Simulation summary

## C5FeO5 (C2/c), +1% (001) biaxial strain
r2SCAN+D3(BJ) results
average electron effective mass: 3.86 m_e

## AuSbSe (C2/m)
DFT (LDA) results
D(E) averaged from about 0.2 eV below to about 0.2 eV above E_F: 0.225 states/eV per atom

## Ca3Mn2N4 (C2/m), ferromagnetic order
SOGGA results
D(E) averaged from about 0.4 eV below to about 0.4 eV above E_F: 0.519 states/eV per atom
DOS spin polarization near E_F: 0.90 %
max. atomic spin moment m_s: 0.466 μB

## Ni2Cu7 (Immm)
HISS results
theoretical electronic band gap: 0.00 eV

## USiS (P4/nmm), +0.8% (001) biaxial strain
DFT-PBEsol results
D(E) averaged from about 0.2 eV below to about 0.2 eV above E_F: 1.549 states/eV per atom
DOS spin polarization near E_F: 66.70 %
max. atomic spin moment m_s: 1.404 μB
total energy per atom referenced to zero strain: 2.645 meV atom⁻¹
mean in-plane stress (negative in compression): 2.726 GPa

## IrNi11 (P-62m)
SevenNet-l3i5 (machine-learned potential) results
elastic stiffness coefficient c44: 67.45 GPa
Poisson's ratio ν_H in the Hill approximation: 0.346
aggregate compressional wave velocity V_P: 5.769 km/s
polycrystalline shear wave velocity: 2.796 km/s
θ_D^el: 418.6 K

## bromoform (CHBr3) (P6_3), under an applied pressure of 1.5 GPa
DFT (LDA) results
remark: without LO-TO splitting
highest phonon wavenumber at q = 0 (without LO–TO splitting): 3123 cm-1

## C10H18Br2N4S2Sn (P-1), +2.4% [010] uniaxial strain
r2SCAN+D3(BJ) results
unit-cell parameter b: 7.424 Å
average nearest-neighbor distance: 1.216 Å
experiment: C10H18Br2N4S2Sn (P-1): a = 8.641, b = 7.236, c = 7.337 Å (293 K, X-ray diffraction, on the paper's own axes)

## Cs2PdH6 (Fm-3m)
PET-MAD-S 1.6 (machine-learned potential) results
aggregate compressional wave velocity V_P: 2.206 km/s
polycrystalline shear wave velocity: 1.029 km/s
θ_D^el: 126.9 K

## CdFeC2O6 (R-3), ferromagnetic order
WC results
max. atomic spin moment m_s: 3.595 μB

## vanadium(II) oxide (F-43m)
revTPSS results
remark: not the ground state
D(E) averaged from about 0.4 eV below to about 0.4 eV above E_F: 0.753 states/eV per atom
DOS spin polarization near E_F: 41.95 %
max. atomic spin moment m_s: 1.901 μB
relative total energy (R-3m phase taken as zero): 111.0 meV atom⁻¹

## ordered PbHgSe1.5Te0.5 (P3m1)
PET-OMat-S (machine-learned potential) results
volume per atom: 32.4 A^3/atom

## TaCoSe5 (Cmcm), +2.25% [100] uniaxial strain
DFT-HSE06 results
theoretical electronic band gap: 0.00 eV

## BaSrP2O6 (Cm)
MACE-MPA-0 (machine-learned potential) results
volume per atom: 17.1 A^3/atom

## SrPdCl6 (R-3)
DFT (LDA) results
average electron effective mass: 1.89 m_e

## ordered Ba0.5Sr0.5Se0.75Te0.25 (Pmmm)
sX-LDA results
theoretical minimum direct band gap: 2.198 eV

## Sr3MoO6 (C2/m), under an applied pressure of 5 GPa
mBEEF results
strong-absorption edge at α = 10 × 10⁴ cm⁻¹: 3.361 eV
power reflection coefficient at 589 nm: 15.36 %
real refractive index (589 nm): 2.289
extinction coefficient κ (λ = 589 nm): 0.000
real refractive index (193 nm): 1.806
extinction coefficient κ (λ = 193 nm): 0.054

## HfTa7 (P4/mmm)
MACE-MPA-0 (machine-learned potential) results
incompressibility: 174 GPa

## InAlPSb (P-4m2)
WC results
volume per atom: 26.9 A^3/atom

## H2InCl5 (P1)
SevenNet-l3i5+D3(BJ) (machine-learned potential) results
remark: without LO-TO splitting
highest phonon wavenumber at q = 0 (without LO–TO splitting): 2665 cm-1

## ordered Mg0.5Zn0.5O (R-3m)
SevenNet-0 (machine-learned potential) results
relative total energy (C2/m phase taken as zero): 3.50 meV atom⁻¹

## LiLu2NbO6 (P2_1/c), -0.8% (010) biaxial strain
SevenNet-l3i5 (machine-learned potential) results
total energy per atom referenced to zero strain: 0.710 meV atom⁻¹
mean in-plane stress (negative in compression): -1.177 GPa

## WO3 (P21/c)
HSE06@PBE results
theoretical minimum direct band gap: 3.110 eV
experiment: WO3 (monoclinic, P21/c): band gap 2.8 eV

## CaInAlSe4 (I-4), +2% (100) biaxial strain
DFT-PBEsol results
total energy per atom referenced to zero strain: 2.900 meV atom⁻¹
mean in-plane stress (negative in compression): 0.843 GPa